{"compound": "Rh2PdSn", "space_group": "Fm-3m", "method": "r2SCAN", "volume [Å³ per atom]": 15.5}
{"compound": "AlHfNiRh", "space_group": "F-43m", "method": "r2SCAN", "volume [Å³ per atom]": 14.7}
{"compound": "I3Na7O2", "space_group": "I4/mmm", "method": "r2SCAN", "volume [Å³ per atom]": 22.8}
{"compound": "La6Sn2AsSe3", "space_group": "C2/m", "method": "r²SCAN+rVV10", "volume [Å³ per atom]": 31.0}
{"compound": "H8Mg3Na2", "space_group": "C2/m", "method": "r2SCAN", "volume [Å³ per atom]": 12.2}
{"compound": "Ce5P12Ru19", "space_group": "P-62m", "method": "r2SCAN", "volume [Å³ per atom]": 15.0}
{"compound": "Dy3ErS8Tl4", "space_group": "R-3m", "method": "r²SCAN+rVV10", "volume [Å³ per atom]": 25.5}
{"compound": "YMgAgZn", "space_group": "F-43m", "method": "r2SCAN", "volume [Å³ per atom]": 20.4}
{"compound": "Cl6LiNb", "space_group": "R-3", "method": "r²SCAN+rVV10", "volume [Å³ per atom]": 22.9}
{"compound": "GaRuTa", "space_group": "P-62m", "method": "r2SCAN", "volume [Å³ per atom]": 15.4}
{"compound": "MgY5", "space_group": "C2/m", "method": "r2SCAN", "volume [Å³ per atom]": 31.5}
{"compound": "Hf7B6CN2", "space_group": "Cmmm", "method": "r2SCAN", "volume [Å³ per atom]": 11.4}
{"compound": "Al2Au2YZn", "space_group": "P-3m1", "method": "r2SCAN", "volume [Å³ per atom]": 18.6}
{"compound": "NbTe4Zr", "space_group": "C2/m", "method": "r²SCAN+rVV10", "volume [Å³ per atom]": 28.8}
{"compound": "AuSiSrZn2", "space_group": "I4mm", "method": "r2SCAN", "volume [Å³ per atom]": 19.9}
{"compound": "C18H20N2NiO4", "space_group": "P-1", "observed": "volume = 8.85 Å³/atom (100 K, diffraction)", "method": "r²SCAN+rVV10", "volume [Å³ per atom]": 8.4}